Calculated properties

HSE gives Cd4S2SeTe (P3m1) a theoretical smallest direct gap of 0.766 eV.
GGA-PBEsol gives SnSeN2S (I-4m2) (-1% uniaxial strain along [110]) a mean transverse strain of 0.346 %.
DFT-LDA predicts that SnC6 (P6/mmm) (remark: doubtful: it includes the strain energy of another functional's geometry) has an energy of formation of 0.45 eV per atom.
GGA-PBE gives Fe4Ga7V4 (I4/mmm) a volume of 13.8 Å³ per atom.
GGA-PBEsol predicts that a two-dimensional (2D) nanosheet of MoS2 has a work function of 5.09 eV.
MACE-MPA-0 (machine-learned potential) predicts that IO4Rb (I41/a) has a volume of 21.1 Å³ per atom. In experiments on it, the volume is 19.04 Å³/atom (diffraction).
GGA-PBE predicts that CaO3Ti (P4mm) has a lowest optical phonon at the zone centre (negative if imaginary) of 139.3 cm⁻¹.
RPBE predicts that 4H-CSi (P63mc) (at 4 GPa) has a theoretical band gap of 2.28 eV. Experimentally, CSi (4H, P63mc) at ambient pressure has a band gap of 3.3 eV (indirect).
PET-OMAD-S (machine-learned potential) gives Ir2NbO8Ti (Cmmm) (at 8 GPa) a volume of 10.5 Å³ per atom.
r²SCAN gives NbY (P-6m2) a volume of 23.7 Å³ per atom.
Stillinger-Weber (force field) predicts that ordered Cd0.25Hg0.75S0.75Te0.25 (P3m1) has an elastic constant C44 of 20.74 GPa, a Poisson's ratio (Hill average) of 0.331, a longitudinal speed of sound in a polycrystal of 3.482 km/s, a transverse speed of sound in a polycrystal of 1.750 km/s and an elastic Debye temperature of 195.1 K.
MACE-MPA-0 (machine-learned potential) predicts that BGaInSb3 (Cm) (remark: without LO-TO splitting) has a top optical phonon of 429 cm⁻¹.
GGA-PBEsol gives MgSnO3 (R3c) an energy relative to the R-3 order with 25% unlike pairs of 0.095 meV/atom.
DFT-LDA gives Ba2SbTaO6 (Fm-3m) (at 10 GPa) a volume of 14.0 Å³ per atom.
r²SCAN predicts that GaGeSb3SnTe8 (Pm) has a density of 6.278 g/cm³, a mean distance to the nearest neighbour of 2.902 Å, a lattice constant a of 7.248 Å, a lattice constant b of 4.189 Å, a lattice constant c of 14.55 Å and a β of the conventional cell of 99.56 °.
GGA-PBEsol predicts that hcp In has a volume of 25.4 Å³ per atom. In experiments on In (I4/mmm), the volume is 25.49 Å³/atom (diffraction).
DFT-LDA predicts that cuprite-type Au2O has an elastic constant C11 of 133.6 GPa, an elastic constant C12 of 130.5 GPa and an elastic constant C44 of -0.71 GPa.
MACE-MPA-0 (machine-learned potential) predicts that CoMnNi6 (P4/mmm) (+1.5% biaxial strain in the (001) plane) has an energy relative to the unstrained cell of 4.087 meV/atom and a mean in-plane stress, positive in tension of 3.720 GPa.
r²SCAN predicts that NaTl-type GaLi has a Poisson's ratio (Hill average) of 0.205, a longitudinal speed of sound in a polycrystal of 4.796 km/s, a transverse speed of sound in a polycrystal of 2.921 km/s and an elastic Debye temperature of 390.0 K.
r2SCAN+D3(BJ) gives SSeSn (P2/m) a volume of 24.7 Å³ per atom.
GGA-PBE gives SrTiO3 (P4mm) (+1.6% biaxial strain in the (001) plane) (remark: doubtful: the cell's symmetry or starting geometry may have kept it from a lower structure; without LO-TO splitting) a top optical phonon of 515 cm⁻¹. In the lab, unstrained SrTiO3 (cubic perovskite, Pm-3m) shows a highest zone-centre phonon of 546.1 cm⁻¹ (single crystal, 300 K, FTIR reflectivity).
GGA-PBE gives K4ZnP2 (R-3m) a lattice constant a of 5.675 Å, a lattice constant c of 26.32 Å, a density of 1.925 g/cm³ and a mean distance to the nearest neighbour of 2.852 Å. Experimentally, it has a = 5.664 Å (single crystal, single-crystal X-ray diffraction).
r²SCAN gives PbSi9 (I-4) (+5.4% shear strain between [110] and [001]) a mean distance to the nearest neighbour of 2.366 Å, a shortest distance from Pb to its first shell of neighbours of 2.606 Å and a longest distance from Pb to its first shell of neighbours of 2.655 Å.
PBE+D3(BJ) gives ordered InSe0.5S0.5 (R3m) (at 2 GPa) a volume of 26.0 Å³ per atom.